Calculated properties

GdCuOSe [P4/nmm], +2.25% uniaxial strain along [100]
functional: HSEsol
minimum optical phonon frequency ω<sub>min</sub> at the Γ point (imaginary modes negative): 55.09 cm⁻¹

TiPtS2Se2 [P-3m1], at 3 GPa
functional: HSE06+D3(BJ)
calculated energy gap: 0.0 eV

AgPt2Si [C2/m]
functional: LDA
density of states within about 0.2 eV of the Fermi energy: 0.311 states/eV per atom

Ti<sub>2</sub>SSe<sub>3</sub> [P-3m1]
functional: rVV10
Voigt–Reuss–Hill shear modulus: 24.32 GPa
Young's modulus (Voigt–Reuss–Hill average): 60.50 GPa
elastic stiffness coefficient c<sub>11</sub>: 115.5 GPa
elastic stiffness coefficient c<sub>12</sub>: 27.35 GPa
elastic stiffness coefficient c<sub>13</sub>: 15.72 GPa
elastic stiffness coefficient c<sub>33</sub>: 44.99 GPa

copper indium gallium oxide (Cu<sub>2</sub>InGaO<sub>4</sub>) [C2/m]
functional: r2SCAN
mean bond length between the Ga site and its 6 nearest neighbours: 2.021 Å

CaF2 [Fm-3m], started as Immm
functional: MS-PBEl
volume: 14 Å³ per atom
observed: volume = 13.59 Å³/atom (diffraction)

2H-SnS<sub>2</sub> [P-3m1], +1.6% biaxial strain in the (10-10) plane, other dimensions held
functional: rVV10
remark: without LO-TO splitting
top zone-centre optical mode: 309 cm⁻¹
observed: unstrained SnS2 (P-3m1): highest zone-centre phonon = 339 cm⁻¹ (single crystal, room-temperature far-infrared reflectivity)

lanthanum thallium oxide (LaTlO<sub>3</sub>) [P6<sub>3</sub>/mmc], on the lattice of LaInO3
functional: r²SCAN+D3(BJ)
remark: without LO-TO splitting
top zone-centre optical mode: 618 cm⁻¹

potassium palladium sulfide (K<sub>2</sub>PdS<sub>2</sub>) [Cmc2<sub>1</sub>]
functional: PBEsol
remark: without LO-TO splitting
top zone-centre optical mode: 327 cm⁻¹

CdZnGeO<sub>4</sub> [Imma]
functional: PBEsol
remark: doubtful
mean electronic dielectric constant ε<sub>∞</sub>: 4.917
κ<sub>l</sub>,avg (300 K): 3.695 W m-1 K-1
average κ<sub>L</sub> at 300 K (isotopically pure): 3.722 W m-1 K-1
mean long-wavelength refractive index: 2.217

cubic antiperovskite Sr<sub>3</sub>SnO
functional: AM05
volume: 27 Å³ per atom

barium scandium copper telluride (BaScCuTe<sub>3</sub>) [Cmcm]
functional: PET-MAD-S 1.6 (machine-learned potential)
Voigt–Reuss–Hill shear modulus: 22.92 GPa
Young's modulus (Voigt–Reuss–Hill average): 57.90 GPa
Poisson's ratio from the Hill-averaged bulk and shear moduli: 0.263
longitudinal sound speed in the polycrystalline material: 3.475 km/s
aggregate shear-wave velocity V<sub>S</sub>: 1.970 km/s
θ<sub>D</sub>^el: 211.2 K

AlSiCN [P3m1], +2.4% biaxial strain in the (0001) plane
functional: LDA
volume: 11 Å³ per atom

Sc<sub>4</sub>PS<sub>3</sub> [Pm-3m]
functional: r2SCAN
longitudinal sound speed in the polycrystalline material: 7.367 km/s
aggregate shear-wave velocity V<sub>S</sub>: 4.271 km/s
θ<sub>D</sub>^el: 538.3 K

BaNi2As2 [C2/m]
functional: r2SCAN
density of states within about 0.2 eV of the Fermi energy: 0.619 states/eV per atom
direction-averaged ω<sub>p</sub>: 4.100 eV
direction-averaged ρλ: 13.88 10⁻¹⁶ Ω m²
observed: BaNi2As2 (I4/mmm): plasma energy = 4.67 eV (single crystal, in the basal plane, 300 K, reflectance)

Zn<sub>3</sub>STe<sub>2</sub> [P-3m1]
functional: LDA
density of states within about 0.2 eV of the Fermi energy: 0.375 states/eV per atom